{"compound": "platinum telluride PtTe", "space_group": "R-3m, no. 166", "system": "+2% biaxial strain in the (0001) plane", "method": "GGA-PBEsol", "density of states within about 0.2 eV of the Fermi level [states/eV per atom]": 0.497, "mean Fermi velocity [10⁵ m/s]": 7.874}
{"compound": "ordered Ge1.5Si1.5N4", "space_group": "C2, no. 5", "system": "+1.5% shear strain between [010] and [001]", "method": "PET-OMAD-S (machine-learned potential)", "energy relative to the unstrained cell [meV/atom]": 1.271, "shear stress [GPa]": 2.593}
{"compound": "ordered In0.5Al0.5P0.5As0.5", "space_group": "P3m1, no. 156", "system": "+1% biaxial strain in the (0001) plane", "method": "RPBE", "energy relative to the unstrained cell [meV/atom]": 1.937, "mean in-plane stress, positive in tension [GPa]": 1.309}
{"compound": "tin hafnium oxide SnHfO4", "space_group": "P-42_1m, no. 113", "system": "+3% uniaxial strain along [110], other dimensions held", "method": "GGA-PBEsol", "mean electron effective mass [m_e]": 0.37}
{"compound": "Al4PAs3", "space_group": "R3m", "system": "+3% biaxial strain in the (0001) plane", "method": "GGA-PBEsol", "static dielectric constant": 11.8}
{"compound": "ordered MgSnS1.5Se0.5", "space_group": "Cm, no. 8", "method": "DFT-LDA", "volume [Å³/atom]": 21.4}
{"compound": "intermetallic Au5AgSn6", "space_group": "P-3m1, no. 164", "method": "vdW-DF", "formation energy [eV/atom]": -0.02}
{"compound": "ZrSSe", "system": "freestanding sheet", "method": "GFN1-xTB (tight binding)", "remark": "without LO-TO splitting", "highest zone-center phonon frequency [cm-1]": 271}
{"compound": "ordered RbGe0.5Sn0.5I0.5Br2.5", "space_group": "Pmmm, no. 47", "method": "PET-OMat-S (machine-learned potential)", "formation energy [eV/atom]": -1.20}
{"compound": "ordered Si0.5Ge0.5", "space_group": "P1, no. 1", "method": "Tersoff (force field)", "remark": "without LO-TO splitting", "highest zone-center phonon frequency [cm-1]": 475, "observed": "Si0.5Ge0.5 (diamond-type random alloy, Fd-3m): highest zone-centre phonon = 490 cm⁻¹ (film, 300 K, Raman scattering)"}
{"compound": "zinc-blende AlP", "space_group": "F-43m, no. 216", "system": "+1.6% biaxial strain in the (001) plane, other dimensions held", "method": "PET-OMat-S (machine-learned potential)", "energy relative to the unstrained cell [meV/atom]": 6.002, "mean in-plane stress, positive in tension [GPa]": 2.794}
{"compound": "ilmenite BiAgO3", "system": "+1.2% uniaxial strain along [0001]", "method": "GGA-PBEsol", "density of states within about 0.2 eV of the Fermi level [states/eV per atom]": 0.778, "energy relative to the unstrained cell [meV/atom]": 0.300, "uniaxial stress, positive in tension [GPa]": 0.572}
{"compound": "NaLaTi2O6", "space_group": "P4/mmm", "method": "TPSS", "remark": "doubtful", "hole mass (harmonic mean over directions) [m_e]": 1.242}
{"compound": "palladium selenide PdSe", "space_group": "P4_2/m, no. 84", "method": "PET-OMAD-S (machine-learned potential)", "volume [Å³/atom]": 19.5, "observed": "PdSe (P42/mbc): volume = 19.50 Å³/atom (153 K, diffraction)"}
{"compound": "ordered Hf0.5Zr0.5SiO4", "space_group": "I-4m2, no. 119", "system": "at 6 GPa", "method": "GGA-PBEsol", "remark": "without LO-TO splitting", "highest zone-center phonon frequency [cm-1]": 1035, "observed": "Hf0.5Zr0.5SiO4 (alloy, I41/amd) at ambient pressure: highest zone-centre phonon = 1014 cm⁻¹ (Raman spectroscopy)"}
{"compound": "cubic TiSrO3", "space_group": "Pm-3m, no. 221", "system": "+1.6% biaxial strain in the (001) plane, other dimensions held", "method": "PBE0", "computed band gap [eV]": 3.98, "observed": "unstrained TiSrO3 (perovskite, Pm-3m): band gap = 3.27 eV"}
{"compound": "Ba2SrHfTi2O9", "space_group": "Cmmm", "system": "-2% biaxial strain in the (001) plane", "method": "MACE-MPA-0 (machine-learned potential)", "energy relative to the unstrained cell [meV/atom]": 11.72, "mean in-plane stress, positive in tension [GPa]": -7.308}
{"compound": "InAuO", "space_group": "P4/mmm", "method": "GGA-PBE", "remark": "doubtful: it relaxed to a cell whose proportions differ from the given one's by over 8%", "density of states within about 0.2 eV of the Fermi level [states/eV per atom]": 0.283, "mean Fermi velocity [10⁵ m/s]": 5.322}
{"compound": "Ta2GeTe", "space_group": "Imm2, no. 44", "system": "+1.5% biaxial strain in the (010) plane", "method": "GGA-PBEsol", "lattice constant a [Å]": 3.579, "lattice constant b [Å]": 3.560, "lattice constant c [Å]": 12.09, "density [g/cm³]": 12.12, "mean distance to the nearest neighbour [Å]": 2.662, "shortest distance from Ge to its first shell of neighbours [Å]": 2.607}
{"compound": "ordered PbZr0.5Ti0.5O3", "space_group": "Pmm2, no. 25", "system": "-0.5% biaxial strain in the (001) plane", "method": "GGA-PBEsol", "longest distance from Pb to its first shell of neighbours [Å]": 2.888, "strain normal to the (001) plane [%]": 0.858}
{"compound": "copper oxide Cu2O", "space_group": "Pn-3m, no. 224", "method": "r2SCAN meta-GGA", "hole mass (harmonic mean over directions) [m_e]": 0.430, "observed": "hole mass = 0.58 m_e (cyclotron resonance)"}
{"compound": "Hf10NiBi5", "space_group": "I422", "method": "GGA-PBE", "largest spin moment on one atom [μB]": 0.000}
{"compound": "scandium niobium oxide ScNbO4", "space_group": "P-4m2, no. 115", "method": "GW (G0W0 from PBE)", "computed band gap [eV]": 3.02, "observed": "ScNbO4 (P2/c): optical gap = 4.8 eV (from a fit with excitons, not a Tauc plot, at room temperature, by diffuse reflectance, on a powder)"}
{"compound": "rubidium potassium titanium chloride RbKTiCl6", "space_group": "F-43m, no. 216", "system": "+0.5% uniaxial strain along [001]", "method": "GGA-PBEsol", "computed band gap [eV]": 2.06}
{"compound": "ordered Sn1.5Ge0.5SiN4", "space_group": "Pm, no. 6", "system": "-1% biaxial strain in the (001) plane", "method": "GGA-PBE", "computed smallest direct gap [eV]": 1.029}
{"compound": "LiBSe2", "space_group": "Cm, no. 8", "system": "at 5 GPa", "method": "GGA-PBEsol", "volume [Å³/atom]": 16.6}
{"compound": "ordered GaP0.5As0.5", "space_group": "P3m1, no. 156", "method": "HSEsol", "computed band gap [eV]": 1.53, "observed": "GaP0.5As0.5 (alloy, F-43m): band gap = 2.05 eV"}
{"compound": "copper nickel oxide CuNiO4", "system": "freestanding sheet", "method": "GGA-PBEsol", "net magnetic moment [μB/atom]": 0.13}
{"compound": "ordered GaTe0.25Se0.25S0.5", "system": "freestanding sheet", "method": "r2SCAN meta-GGA", "mean electron effective mass [m_e]": 0.21}
{"compound": "spinel TiCrCuS4", "space_group": "Imma, no. 74", "method": "r2SCAN meta-GGA", "volume [Å³/atom]": 17.5}
{"compound": "Y6InAlN8", "space_group": "C2/m", "system": "-0.75% uniaxial strain along [100]", "method": "PET-OMAD-S (machine-learned potential)", "remark": "without LO-TO splitting", "highest zone-center phonon frequency [cm-1]": 607}
{"compound": "CuZn4", "space_group": "C2/m", "system": "+3% uniaxial strain along [100]", "method": "GGA-PBE", "density of states within about 0.2 eV of the Fermi level [states/eV per atom]": 0.195, "uniaxial stress, positive in tension [GPa]": 3.811}